formula  space group  case  method  result  observed
GaAlS2Te  Imm2  -  HSE06@PBE  theoretical widest band gap in the vicinity of the Fermi level 2.852 eV; theoretical E_gap (HOMO-LUMO) 2.852 eV  -
cotunnite-type BaH2  -  (001) surface plane, d_slab = 3.9 Å  GGA-PBEsol  E_vac − E_CBM 1.31 eV  -
Al4SiO8  C2/m  (001) surface, 14.8 Å film  rigid-ion Morse (force field)  surface energy 2.60 J/m^2  -
CdNi2O4  I41/a  -  r²SCAN  magnetic moment 0.29 μB/atom  -
gamma-CuBr  F-43m  -  r²SCAN  cell volume per atom 22.6 A^3/atom  volume 23.09 Å³/atom (diffraction)
cubic perovskite KNiF3  Pm-3m  Au substituting for Ni, 1 in 6  LDA  net magnetic moment of the simulation cell (spin only) 1.042 μB; maximum site-projected spin moment 1.459 μB  -
ScAuGe  P63mc  neutral Au-on-Sc antisite, 36-atom cell, from the pure elements  GGA-PBEsol  formation energy 3.03 eV  -
ordered In0.5GaAl0.5O3  R3  -  GW (G0W0 from PBE)  theoretical energy band gap 4.81 eV  -
r-Al2Ti  -  (001) surface plane, d_slab = 6.0 Å  EAM (force field)  surface energy 1.08 J/m^2  -
YGe3  C2/c  Lu substituting for Y (Lu(Y)), substituted fraction x = 1/8  r²SCAN  electronic DOS in a window of about ±0.4 eV centered on the Fermi energy 0.307 states/eV per atom  -
SnCuNi2  Ama2  -  GGA-PBE  ΔE_f -0.12 eV/atom  -
InSc2Y3N6  Cm  -  PET-OMAD-S+D3(BJ) (machine-learned potential)  K_0 178 GPa  -
Ga6MnLa2  Fm-3m  (111) surface plane, d_slab = 5.1 Å  GGA-PBEsol  surface energy 1.27 J/m^2  -
ordered LiBr0.5Cl0.5  P4/mmm  -  PET-OMat-S+D3(BJ) (machine-learned potential)  energy of mixing ΔE_mix (reference states: LiCl and LiBr, both in space group Fm-3m) 15.75 meV atom⁻¹  -
AlGa6As6Sb  P1  -  GGA-PBE  theoretical widest band gap in the vicinity of the Fermi level 0.294 eV; theoretical E_gap (HOMO-LUMO) 0.294 eV  -
Th3Y  Pm-3m  -  GGA-PBEsol  electronic DOS in a window of about ±0.2 eV centered on the Fermi energy 1.450 states/eV per atom  -
9R Li  R-3m  (11-20) surface, 4.6 Å film  vdW-DF-cx  E_vac − E_F 2.33 eV  Li (bcc, Im-3m): work function 2.9 eV (polycrystal, field emission)
C3Si2  R3m  neutral C vacancy (V(C)) (site 1 of 6), cell size N_atoms = 40  GGA-PBEsol  mean outward NN displacement Δr around the defect 0.006 Å; maximum change in position of a host atom 0.091 Å  -
LuScO3  C2/m  (001) surface plane, d_slab = 11.7 Å  GGA-PBE  ionisation energy 6.07 eV  -
ReK2ICl5  I4mm  -  AM05  maximum site-projected spin moment 2.318 μB  -
normal spinel TiMg2O4  Fd-3m  neutral Ti vacancy (V(Ti)), 28-atom supercell, referenced to the pure elements  SevenNet-0+D3(BJ) (machine-learned potential)  formation energy 15.74 eV  -
MoP  P-6m2  (11-20) surface plane, d_slab = 6.4 Å  LDA  E_vac − E_F 4.82 eV  -
Fe3V2Ti  P-3m1  -  PET-OMat-S (machine-learned potential)  K_0 188 GPa  -
Sn8NiCu  C222  -  GGA-PBE  cell volume per atom 24.3 A^3/atom  -